| crystal | symmetry | experiment | method | V/N [A^3/atom] |
|---|---|---|---|---|
| Zr3PtCu2Al3 | P-62m, #189 | - | r²SCAN | 17 |
| AgZn2GaS4 | I-42m, #121 | - | r²SCAN | 20 |
| LaCoCu | P21/c, #14 | - | r²SCAN | 19 |
| Na5SbO5 | C2/c, #15 | - | r²SCAN | 14 |
| NH4LiSO4 | Pna21 | NH4LiSO4 (Pca21): volume 9.91 Å³/atom (300 K, diffraction) | r²SCAN | 10 |
| Li4MoBr6F | F-43m, #216 | - | r2SCAN+U+rVV10 | 26 |
| Ag5Au4Ge | P4/mmm, #123 | - | r²SCAN | 17 |
| Cs3KHg2F8 | P-3m1, #164 | - | r²SCAN | 23 |
| CaLaPd | P21/c | - | r²SCAN | 31 |
| BaMnCl5 | Cc, #9 | - | r2SCAN+U+rVV10 | 25 |
| Ta5Nb2W5 | C2/m, #12 | - | r²SCAN | 17 |
| Mn2CrAl | P4/mmm, #123 | - | r²SCAN | 14 |
| HfTi2Ni3PdAs4 | Pm, #6 | - | r²SCAN | 16 |
| SrCdAs2O7 | P-1, #2 | - | r²SCAN | 14 |
| K3NpO4(OH)2·2H2O | P21/c, #14 | - | r²SCAN | 12 |
| GaHf4Se8 | R-3m, #166 | - | r2SCAN+rVV10 | 26 |
| C13H14FNO6 | P-1 | - | r2SCAN+rVV10 | 9 |
| SrCuGa3 | I4mm, #107 | - | r²SCAN | 20 |
| Sr2CuIn3 | Fmmm, #69 | - | r²SCAN | 28 |
| half-Heusler LiAlSn | F-43m, #216 | - | r²SCAN | 22 |
| Sr4N2Cl5 | Immm, #71 | - | r2SCAN+rVV10 | 24 |
| Sr4GeAs4 | P-43n | - | r2SCAN+rVV10 | 29 |
| Ca3Ge5 | P-62m, #189 | - | r²SCAN | 23 |
| MnTe2S6 | C2/m | - | r2SCAN+rVV10 | 23 |
| MgPd8Cu2 | C2/m | - | r²SCAN | 14 |
| Sc6ZnSn2 | P-62m, #189 | - | r²SCAN | 23 |
| BeAt2O6 | P21, #4 | - | r²SCAN | 14 |
| ordered Hg0.5Cd0.5S | I-42d, #122 | - | r2SCAN+rVV10 | 25 |
| TiTaMoIr | F-43m, #216 | - | r²SCAN | 16 |
| Tl2AgU2S6 | C2/m, #12 | - | r2SCAN+rVV10 | 27 |
| BiSb3O9 | P21/m, #11 | - | r²SCAN | 13 |
| Pt2ZnIn2 | Immm, #71 | - | r²SCAN | 18 |